First-principles data

Task: estimate the r²SCAN result for CaCrF6In (P321).
Answer: highest spin moment of any atom 2.890 μB

Task: estimate the PBE result for Ga10La2Mn (I4/mmm).
Answer: highest spin moment of any atom 2.660 μB

Q: What does HSE06 give for AlGdO3 (R-3c) (+3% uniaxial strain along [1-100])?
A: The highest spin moment of any atom is 6.851 μB.
As measured, unstrained AlGdO3 (Pnma) has an ordered moment of 6.1 μB (for Gd, below 0.83 of the Néel temperature, neutron diffraction).

Q: What does PBEsol give for CoAl2O4 (Fd-3m) (remark: not the ground state; doubtful)?
A: The highest spin moment of any atom is 2.352 μB.
When it is measured, the ordered moment is 1.9 μB (spinel, for Co, collinear, along [001]).

Task: estimate the rev-vdW-DF2 result for B6Ba2CoO12 (R-3).
Answer: highest spin moment of any atom 2.606 μB

Task: estimate the r²SCAN result for O7PbTi2V (P21/m).
Answer: highest spin moment of any atom 1.040 μB

Task: estimate the PBE result for BeFeMnNi (P1).
Answer: highest spin moment of any atom 2.700 μB

Q: What does PBE+U give for BaInCrF7 (C2/c)?
A: The highest spin moment of any atom is 3.770 μB.

Task: estimate the PBE result for K2LiO6Os2 (R-3).
Answer: highest spin moment of any atom 0.244 μB

Q: What does PBEsol give for KLiMn3O6 (C2) (at 8 GPa)?
A: The highest spin moment of any atom is 3.384 μB.

Task: estimate the PBE+U result for Pb3CrO4F (I4/mcm).
Answer: highest spin moment of any atom 2.870 μB

Task: estimate the r²SCAN+rVV10 result for AgCs2F6Ti (Fm-3m) (on the lattice of Rb2AgTiF6).
Answer: highest spin moment of any atom 0.906 μB

Q: What does PBE+D4 give for CuGaO2 (Cmmm) (started as Cmmm (form 1))?
A: The highest spin moment of any atom is 0.070 μB.

Task: estimate the HSEsol result for FeMnSSe (R3m) (+2.4% biaxial strain in the (10-10) plane).
Answer: highest spin moment of any atom 4.149 μB

Q: What does PBE+U give for La4LiMnO8 (Cmmm)?
A: The highest spin moment of any atom is 3.720 μB.
As measured, La4LiMnO8 (alloy, I4/mmm) has an ordered moment of 3.61 μB (for Mn, 2 K, neutron powder diffraction).

Task: estimate the r²SCAN result for KCeIrO4 (I4mm).
Answer: highest spin moment of any atom 0.230 μB

Task: estimate the PBEsol result for Fe2O12S3 (R-3) (+2% biaxial strain in the (0001) plane, other dimensions held).
Answer: highest spin moment of any atom 4.048 μB, E_strain 2.070 meV/atom and half-trace of the in-plane stress tensor (compression negative) 1.781 GPa
Experimentally, unstrained Fe2O12S3 (monoclinic, P21/c) has an ordered moment of 4.52 μB (for Fe, neutron diffraction).

Task: estimate the PBEsol result for CuMnO2 (P-1).
Answer: highest spin moment of any atom 3.104 μB
When it is measured, the ordered moment is 3.03 μB (triclinic low-temperature crednerite (C-1 setting), for Mn, 4 K, neutron powder diffraction).

Q: What does PBEsol give for FeLiO7P2 (P21) (+3% biaxial strain in the (001) plane)?
A: The highest spin moment of any atom is 4.067 μB, the E_strain is 6.264 meV/atom and the half-trace of the in-plane stress tensor (compression negative) is 3.170 GPa.
In the lab, unstrained FeLiO7P2 (P21) shows an ordered moment of 4.6 μB (for Fe, at 1.5 K).

Task: estimate the PBEsol result for Co2LiO3 (C2/c) (remark: doubtful).
Answer: highest spin moment of any atom 2.417 μB

Q: What does r²SCAN give for F3LiMn (P6322)?
A: The highest spin moment of any atom is 4.620 μB.

Task: estimate the HSE06 result for Cr2Te3 (R-3) (+1.2% uniaxial strain along [0001]).
Answer: highest spin moment of any atom 3.172 μB
When unstrained Cr2Te3 (trigonal, Cr-deficient NiAs-type, P-31c) is measured, the ordered moment is 2.6 μB (for Cr, neutron diffraction).

Q: What does LDA give for AsLaMnO (P4/nmm) (at 4 GPa)?
A: The highest spin moment of any atom is 2.814 μB.
Measurements on AsLaMnO (ZrCuSiAs type, P4/nmm) at ambient pressure find an ordered moment of 3.34 μB (for Mn, neutron scattering).

Task: estimate the PBE result for CrN (I4/mmm) (-2.4% uniaxial strain along [110]).
Answer: highest spin moment of any atom 2.308 μB, E_strain 9.423 meV/atom and tension-positive uniaxial stress -14.03 GPa
Measurements on unstrained CrN (phase not stated) find an ordered moment of 2.4 μB (for Cr, 77 K).

Q: What does HSE06 give for a 2D sheet of Se2Te2VZr (+2.4% biaxial strain in its plane)?
A: The highest spin moment of any atom is 1.811 μB.

Q: What does PBEsol give for F6KMn2Rb (Fm-3m) (+2.25% biaxial strain in the (001) plane) (remark: doubtful: the result may have an error that comes from the set-up or the analysis)?
A: The highest spin moment of any atom is 4.124 μB.

Task: estimate the PBEsol result for CrO4Ta (Cmmm) (-2% biaxial strain in the (001) plane).
Answer: highest spin moment of any atom 2.651 μB

Task: estimate the r²SCAN result for O8Sr2V3Y (P4/mmm).
Answer: highest spin moment of any atom 1.870 μB

Task: estimate the HSE06 result for CdO3V (P4mm) (on the lattice of PbVO3).
Answer: highest spin moment of any atom 0.702 μB

Task: estimate the PBEsol result for CdCoO2 (P-4m2) (-0.5% uniaxial strain along [110]).
Answer: highest spin moment of any atom 2.305 μB, E_strain 0.030 meV/atom and tension-positive uniaxial stress -0.110 GPa

Task: estimate the r²SCAN result for CaFe2S4 (I41/amd) (remark: doubtful: the result may owe much to the strain of another method's geometry).
Answer: highest spin moment of any atom 3.275 μB

Q: What does PBE give for Cu9La2Mn3P7 (Pm)?
A: The highest spin moment of any atom is 3.670 μB.